Computed values

| crystal | space group | case | expt. | functional | remark | result |
|---|---|---|---|---|---|---|
| LuScTa2O8 | Cm | - | - | HSEsol | - | calculated VBM–CBM gap 5.16 eV |
| CoNiSi4 | R-3m | - | - | RPBE | - | N(E) within ~0.4 eV of EF 0.193 states/eV per atom |
| Sc4AlN5 | Immm | (010)-oriented surface, 4.4 Å film | - | PBEsol | - | ionisation energy 3.58 eV |
| ScAlN2 | R-3m | (11-20) surface, 6.1 Å film | - | PBE | - | surface energy per unit area 2.34 J/m2 |
| AlGaSb2 | P-4m2 | - | - | revPBE | - | V/N 31.1 A^3/atom |
| Ge2Sb2Te5 | Cm | (010)-oriented surface, 6.0 Å film | - | LDA | - | E_vac − E_CBM 4.09 eV |
| BiSbSe2Te | R3m | atomically thin sheet, 1 layer | - | HSE06@PBE | - | E_vac − E_CBM 4.43 eV |
| Sn2S2SeTe | P3m1 | Bi_Te defect, under +1% of biaxial strain in the (0001) plane (on the ordered crystal's own axes), 1 in 4 | - | PBE+D3(BJ) | - | substitutional energy 0.27 eV |
| Ti | P6/mmm | - | Ti (P63/mmc): band gap 0 eV (a metal, no gap) | PW91 | - | calculated VBM–CBM gap 0.00 eV |
| Y3Sb2P | Immm | - | - | PBEsol | - | density ρ 5.688 g cm⁻³; mean distance to the closest neighbouring atom 2.912 Å; lattice parameter a 4.153 Å; lattice parameter b 5.978 Å; unit cell dimension c 12.73 Å; average distance between Sb and its 6 nearest neighbours 3.028 Å |
| β-Si3N4 | - | (0001)-oriented surface, 4.4 Å film | - | PBE+D3(BJ) | - | ionisation energy 5.84 eV |
| BiSb | R3m | (11-20)-oriented surface, 6.7 Å film | - | HSEsol | doubtful: the step to a band edge, which was taken from another method's bands, may not hold here | E_vac − E_CBM 4.30 eV |
| PtAg2Au3 | P4mm | - | - | PET-MAD-S 1.6 (machine-learned potential) | - | E_form 0.00 eV/atom |
| rhombohedral Bi2Se3 | R-3m | sheet, 2 layers | - | r²SCAN+rVV10 | - | E_vac − E_CBM 5.08 eV |
| RhCo | P63/mmc | (10-10)-oriented surface, 4.5 Å film | - | vdW-DF2 | doubtful: it includes the strain energy of another functional's geometry | surface energy per unit area 1.57 J/m2 |
| Pb2Si3C5 | C2 | V_C^{0} defect (site 2 of 3), 30-atom cell | - | PBE | - | maximum host-atom displacement Δr_max 0.275 Å |
| VSiC2 | P3m1 | - | - | r²SCAN+SOC | doubtful: the average over energy may be far from the value at the Fermi level itself, and can even change the other way | N(E) within ~0.4 eV of EF 0.384 states/eV per atom |
| BaSrTi2O6 | Amm2 | N_O defect (site 4 of 4), 8.33% N | - | PBEsol | - | total spin moment ms of the cell 0.999 Bohr magnetons |
| α-PbO2-type SiO2 | - | - | SiO2 (P3221): volume 13.03 Å³/atom (diffraction) | MACE-MPA-0 (machine-learned potential) | - | V/N 7.9 A^3/atom |
| Bi2O2Te | I4/mmm | - | - | PBEsol | - | E_form -0.94 eV/atom |
| Sb2SeTe2 | - | S_Se defect in a sheet, 1 in 7 | - | HSE06 | doubtful | E_vac − E_CBM 4.20 eV |
| Bi3SbSeSTe4 | - | sheet | - | PBEsol | - | mixing energy relative to isostructural Bi3SbSe2Te4 and Bi3SbS2Te4 sheets 1.117 meV atom⁻¹ |
| B2 CoTi | Pm-3m | (110)-oriented surface, 4.2 Å film | - | PBE | doubtful | magnetic moment 0.00 Bohr magnetons per atom |
| Sn4S7Se | R3m | V_S^{0} defect (site 3 of 3), 24-atom cell, from the pure elements | - | rSCAN | doubtful: it includes the strain energy of another functional's geometry | energy of formation 1.83 eV |